{"formula": "B1 barium monoselenide", "case": "under 4 GPa", "xc": "MS2", "volume [Å³ per atom]": 33.3, "observed": "BaSe (Fm-3m) at ambient pressure: volume = 35.94 Å³/atom (diffraction)"}
{"formula": "NaCl-type lanthanum monotelluride", "xc": "r2SCAN", "volume [Å³ per atom]": 34.2, "observed": "volume = 33.32 Å³/atom (diffraction)"}
{"formula": "hexagonal Mo₂CGe", "sg": "P6̄m2", "xc": "LDA", "volume [Å³ per atom]": 12.6}
{"formula": "tetragonal AlBP₂", "sg": "P4̄m2", "case": "under biaxial strain of -2.25% in the (110) plane", "xc": "PET-OMat-S (machine-learned potential)", "volume [Å³ per atom]": 15.6}
{"formula": "tetragonal Sb₃AlP₄", "sg": "P4̄m2", "xc": "PBEsol", "volume [Å³ per atom]": 25.3}
{"formula": "LiGa2Sn", "sg": "Fm-3m", "xc": "PBEsol", "volume [Å³ per atom]": 20.0}
{"formula": "AlB2-type magnesium diboride", "case": "uniaxial strain ε = -1.5% along [112̄0]", "xc": "PBE", "volume [Å³ per atom]": 9.5, "observed": "unstrained MgB2 (P6/mmm): volume = 9.68 Å³/atom (diffraction)"}
{"formula": "PtS", "sg": "P42/mmc", "xc": "PET-OMat-S (machine-learned potential)", "volume [Å³ per atom]": 19.0, "observed": "volume = 18.36 Å³/atom (diffraction)"}
{"formula": "gamma-molybdenum monocarbide", "sg": "P6̄m2", "xc": "PBE+SOC", "volume [Å³ per atom]": 10.4}
{"formula": "CdZnSe2", "sg": "P-4m2", "xc": "PET-OMAD-S (machine-learned potential)", "volume [Å³ per atom]": 25.1}
{"formula": "Heusler LiAg2Sn", "sg": "Fm-3m", "xc": "rev-vdW-DF2", "volume [Å³ per atom]": 19.0, "observed": "volume = 17.90 Å³/atom (293 K, diffraction)"}
{"formula": "tetragonal Cd₃SnTe₄", "sg": "P4/mmm", "xc": "PET-OMAD-S (machine-learned potential)", "volume [Å³ per atom]": 27.9}
{"formula": "ZrMo₂ Laves phase", "case": "under 2.5 GPa", "xc": "vdW-DF-C09", "volume [Å³ per atom]": 17.7, "observed": "ZrMo2 (Fd-3m) at ambient pressure: volume = 17.92 Å³/atom (diffraction)"}
{"formula": "tetragonal Ti₂Cd", "sg": "I4/mmm", "case": "under biaxial strain of +1.6% in the (001) plane", "xc": "vdW-DF-C09", "volume [Å³ per atom]": 17.9, "observed": "unstrained Ti2Cd (I4/mmm): volume = 18.36 Å³/atom (diffraction)"}
{"formula": "orthorhombic CuAl", "sg": "Pmmn", "xc": "PBEsol", "volume [Å³ per atom]": 13.2, "observed": "CuAl (C2/m): volume = 14.03 Å³/atom (diffraction)"}
{"formula": "B2 LuAu", "xc": "r2SCAN", "volume [Å³ per atom]": 21.5, "observed": "volume = 21.35 Å³/atom (diffraction)"}
{"formula": "TiMoN2", "sg": "Imm2", "xc": "r2SCAN+rVV10", "volume [Å³ per atom]": 9.8}
{"formula": "AlBN2", "sg": "R3m", "xc": "PBE", "volume [Å³ per atom]": 8.4}
{"formula": "tetragonal LuRu₂Si₂", "sg": "I4/mmm", "xc": "LAK", "volume [Å³ per atom]": 16.4, "observed": "volume = 16.11 Å³/atom (diffraction)"}
{"formula": "Heusler LuNi₂Sn", "xc": "PBEsol", "volume [Å³ per atom]": 15.7, "observed": "volume = 15.97 Å³/atom (diffraction)"}
{"formula": "L21 YCu₂In", "xc": "PET-OMAD-S (machine-learned potential)", "volume [Å³ per atom]": 17.5, "observed": "volume = 17.98 Å³/atom (diffraction)"}
{"formula": "InAl2P2As", "sg": "I-4m2", "xc": "SCAN", "volume [Å³ per atom]": 22.8}
{"formula": "B2 YZn", "sg": "Pm-3m", "case": "+1.5% uniaxial strain along [001]", "xc": "MACE-MPA-0 (machine-learned potential)", "volume [Å³ per atom]": 23.0, "observed": "unstrained YZn (Pm-3m): volume = 22.56 Å³/atom (diffraction)"}
{"formula": "cubic lanthanum(III) hydride", "sg": "Fm3̄m", "xc": "r2SCAN", "volume [Å³ per atom]": 10.8}
{"formula": "WMoCSi", "sg": "Pmm2", "xc": "PBEsol", "volume [Å³ per atom]": 12.7}
{"formula": "hexagonal ZrMoN₂", "sg": "P6̄m2", "xc": "PBE", "volume [Å³ per atom]": 11.0}
{"formula": "scheelite-type KTcO4", "sg": "I41/a", "xc": "PBEsol", "volume [Å³ per atom]": 16.8, "observed": "volume = 16.99 Å³/atom (diffraction)"}
{"formula": "trigonal ordered Mg₀.₅Zn₀.₅O", "sg": "P3m1", "case": "under biaxial strain of +1% in the (0001) plane", "xc": "rigid-ion Morse (force field)", "volume [Å³ per atom]": 11.9}
{"formula": "wurtzite BP", "sg": "P63mc", "case": "at 6 GPa", "xc": "r2SCAN+rVV10", "volume [Å³ per atom]": 11.2, "observed": "BP (F-43m) at ambient pressure: volume = 11.68 Å³/atom (diffraction)"}
{"formula": "B2 CoGa", "sg": "Pm-3m", "xc": "LDA", "volume [Å³ per atom]": 11.2, "observed": "volume = 11.98 Å³/atom (diffraction)"}
{"formula": "rock-salt HfN", "sg": "Fm-3m", "case": "+3% biaxial strain in the (001) plane", "xc": "optB88-vdW", "volume [Å³ per atom]": 12.3, "observed": "unstrained HfN (Fm-3m): volume = 11.53 Å³/atom (diffraction)"}
{"formula": "defect chalcopyrite mercury gallium sulfide", "xc": "LDA", "volume [Å³ per atom]": 21.6, "observed": "volume = 22.21 Å³/atom (diffraction)"}